DFT results

DFT-LDA predicts that zinc-blende ZnSe has a volume of 21.8 Å³ per atom. As measured, ZnSe (F-43m) has a volume of 22.55 Å³/atom (diffraction).
MACE-MPA-0 (machine-learned potential) predicts that SnSi3 (Fmm2) (+1% biaxial strain in the (001) plane) has a volume of 25.4 Å³ per atom.